Within MACE-MPA-0 (machine-learned potential), ZrGe2 in Fddd is found to have an average volume per atom of 18.0 Å^3/atom. Experiment gives ZrGe2 (Cmcm) a volume of 17.78 Å³/atom (diffraction). Within r²SCAN+D3(BJ), WMo2S5Te in P3m1 is found to have an average volume per atom of 18.9 Å^3/atom.